Computed values

Q: What does DFT-HSE06 give for BaHgSe2 [Pmc21]?
A: The theoretical least direct gap is 1.68 eV.
Experiment gives it a band gap of 1.56 eV (optical diffuse reflectance spectroscopy).

Q: What does HISS give for KH3Se2O6 [Pbcn] (on the r2SCAN+rVV10 structure)?
A: The theoretical least direct gap is 6.85 eV.
Experimentally, it has an optical gap of 4.88 eV (single crystal, 293 K, optical absorption edge).

Task: estimate the DD-RSH-CAM with spin-orbit coupling result for SnCsI3 [Pnma, no. 62] (based on the r²SCAN-rVV10 crystal structure) (remark: it relaxed far from the starting structure).
Answer: theoretical least direct gap 0.97 eV

Q: What does HSE06+D3 give for delafossite AlCuO2 [R-3m, no. 166]?
A: The theoretical least direct gap is 3.95 eV.

Task: estimate the DFT-HSE06 result for 1T-PtS2 [P-3m1, no. 164] (based on the r²SCAN-rVV10 crystal structure) (remark: it relaxed far from the starting structure).
Answer: theoretical least direct gap 1.62 eV

Q: What does G₀W₀@r2SCAN give for Bi3O4Cl [C2/c, no. 15] (based on the r2SCAN crystal structure)?
A: The theoretical least direct gap is 4.10 eV.

Q: What does HSE06 with spin-orbit coupling give for vacancy-ordered double perovskite Rb2TeBr6 [Fm-3m] (on the r2SCAN+rVV10 structure)?
A: The theoretical least direct gap is 2.64 eV.

Task: estimate the r2SCAN+rVV10 result for WCoBa2O6 [Fm-3m, no. 225].
Answer: theoretical least direct gap 1.38 eV